In4AlP5 in Imm2 by HISS => computed band gap 2.17 eV; vs measured: Al0.2In0.8P (P63mc): band gap 1.8 eV (nanostructure, 300 K, broad cathodoluminescence peak assigned to the shell)
PoS2 in P-1 by SCAN+rVV10 => computed band gap 1.01 eV
trigonal MoReSSe₃ in P3m1, No. 156 by HSE06+D3(BJ) => computed band gap 0.00 eV
tetragonal AlAg₂CaS₄ in I-42m, No. 121 by HSE06 hybrid DFT => computed band gap 0.00 eV